DFT results

When GaAlPSb in No. 156 is calculated with MACE-MPA-0 (machine-learned potential), the volume is 25.4 Å³ per atom. When Sm2Fe3Ge5 in Ibam is calculated with PBE, the volume is 17.0 Å³ per atom. We ran PBEsol on Ga2Al4PAs5 in P3m1 and found that its volume is 22.4 Å³ per atom. When Rh3Co3Al2 in No. 187 is calculated with SevenNet-l3i5 (machine-learned potential), the volume is 12.9 Å³ per atom. We ran CHGNet 0.3.0 (machine-learned potential) on CoNbO4 in No. 65 (at p = 5 GPa) and found that its volume is 10.4 Å³ per atom. Experiment gives CoNbO4 (C2/m) at ambient pressure a volume of 11.76 Å³/atom (diffraction). We ran PBE on In4Al3P3As4 in No. 160 (-1% isotropic strain within the (0001) plane) and found that its volume is 25.4 Å³ per atom. When NiVTe4 in No. 11 is calculated with MACE-MPA-0 (machine-learned potential), the volume is 25.8 Å³ per atom. We ran PET-OMat-S+D3(BJ) (machine-learned potential) on In3PAs2 in No. 186 and found that its volume is 27.6 Å³ per atom. We ran optB86b-vdW on SnMg in No. 225 and found that its volume is 26.3 Å³ per atom. We ran LDA on lonsdaleite (C) in P63/mmc and found that its volume is 5.6 Å³ per atom. In experiments on it, the volume is 5.66 Å³/atom (diffraction). When Zr2GaBi in No. 38 is calculated with LDA, the volume is 21.0 Å³ per atom. We ran PET-OMAD-S (machine-learned potential) on Al4PAs3 in Cm (Cm order with 42% unlike pairs) and found that its volume is 22.2 Å³ per atom.